* LiVHP₃O₁₀ in Pca2₁, orthorhombic: r2SCAN+U+rVV10 heat of formation -2.33 eV/atom
* trititanium aluminide in P6₃/mmc, hexagonal: r²SCAN heat of formation -0.30 eV/atom; vs measured: formation enthalpy = -100 kJ/mol, or -0.26 eV/atom
* BaSbO₃ in Fm3̄m, cubic: r²SCAN heat of formation -2.20 eV/atom
* dolomite-type SrSn(BO₃)₂: r²SCAN heat of formation -2.62 eV/atom
* K₆Li₂MnW₆O₂₄·12H₂O in R3̄m, rhombohedral: r2SCAN+U+rVV10 heat of formation -1.71 eV/atom
* Fe2B2O5 in P-1: r2SCAN+U heat of formation -2.16 eV/atom
* Mg₂RhCu₃ in R3̄m, rhombohedral: r²SCAN heat of formation -0.22 eV/atom
* Cu2NiSiO5 in C2/m: r2SCAN+U heat of formation -1.65 eV/atom
* Ca₂Si₅N₈ in Cc, monoclinic: r²SCAN heat of formation -1.41 eV/atom
* BaAg₃Al₂ in P6/mmm, hexagonal: r²SCAN heat of formation -0.18 eV/atom
* Ba₂MnTe₃ in Pnma, orthorhombic: r2SCANh heat of formation -1.71 eV/atom
* tulameenite (FePt₂Cu): r²SCAN heat of formation -0.31 eV/atom
* InGeO₃ in P3̄1m, trigonal: r²SCAN heat of formation -1.67 eV/atom
* Y₃Rh₂Si₃ in Cmcm, orthorhombic: r²SCAN heat of formation -1.06 eV/atom
* La3Ge2Si2 in C2/m: r²SCAN heat of formation -0.86 eV/atom
* ZrTaC₂ in R3̄m, rhombohedral: r²SCAN heat of formation -0.90 eV/atom
* Tm₂In₃ in P4/m, tetragonal: r²SCAN heat of formation -0.53 eV/atom
* ThTe5 in Cmcm: rev-vdW-DF2 heat of formation -0.56 eV/atom
* SrTh₃Bi₄ in Cmmm, orthorhombic: r²SCAN heat of formation -0.89 eV/atom
* double perovskite lanthanum magnesium titanate: r²SCAN heat of formation -3.58 eV/atom
* sodium rhodanide in Pnma, orthorhombic: r²SCAN heat of formation -0.45 eV/atom; vs measured: formation enthalpy = -39.94 kcal/mol, or -0.433 eV/atom (298 K)
* Ba₂GeTe₂Se₂ in P2₁/m, monoclinic: r2SCAN+rVV10 heat of formation -1.45 eV/atom
* MgGaAlTe₄ in I4̄, tetragonal: r2SCAN+rVV10 heat of formation -0.63 eV/atom
* Lu₂V₂O₇ in P1̄, triclinic: r2SCAN+U heat of formation -3.15 eV/atom
* ZrIr in Cmcm, orthorhombic: r²SCAN heat of formation -0.97 eV/atom
* CaPd5As2 in Immm: r²SCAN heat of formation -0.61 eV/atom
* Ge₃Se₂S in C2/m, monoclinic: r2SCAN+rVV10 heat of formation -0.16 eV/atom
* CrGeO₄ in I4₁md, tetragonal: r2SCAN+U heat of formation -1.98 eV/atom
* Sc₃Ni₃Ga in Cmcm, orthorhombic: r²SCAN heat of formation -0.54 eV/atom
* La3Ir3O11 in Pn-3: r²SCAN heat of formation -2.21 eV/atom
* MnNi₉Ga₂ in P4/mmm, tetragonal: r²SCAN heat of formation -0.25 eV/atom
* ThHg2Sn in Fm-3m: r²SCAN heat of formation -0.23 eV/atom